{"formula": "HfSiO4", "sg": "P321", "xc": "DFT-PBEsol", "volume [Å³ per atom]": 20.4, "measured": "HfSiO4 (I41/amd): volume = 10.73 Å³/atom (diffraction)"}
{"formula": "L21 TmAg2In", "xc": "DFT-r2SCAN", "volume [Å³ per atom]": 21.0, "measured": "volume = 20.24 Å³/atom (diffraction)"}
{"formula": "Li2InGaO4", "sg": "P2/m", "xc": "MACE-MPA-0 (machine-learned potential)", "volume [Å³ per atom]": 10.2}
{"formula": "Co2Ni2Cu", "sg": "R-3m, No. 166", "case": "+1.5% (0001) biaxial strain", "xc": "DFT-PBEsol", "volume [Å³ per atom]": 10.8}
{"formula": "SbBP2", "sg": "P3m1, No. 156", "xc": "PET-MAD-S 1.6 (machine-learned potential)", "volume [Å³ per atom]": 18.4}
{"formula": "LiNd2AgP4", "sg": "P-4m2", "xc": "PET-OMat-S (machine-learned potential)", "volume [Å³ per atom]": 19.4}
{"formula": "B3NPAs", "sg": "P3m1, No. 156", "xc": "DFT-PBE", "volume [Å³ per atom]": 10.6}
{"formula": "SnSi2O6", "sg": "C222, No. 21", "xc": "DFT-PBEsol", "volume [Å³ per atom]": 16.3}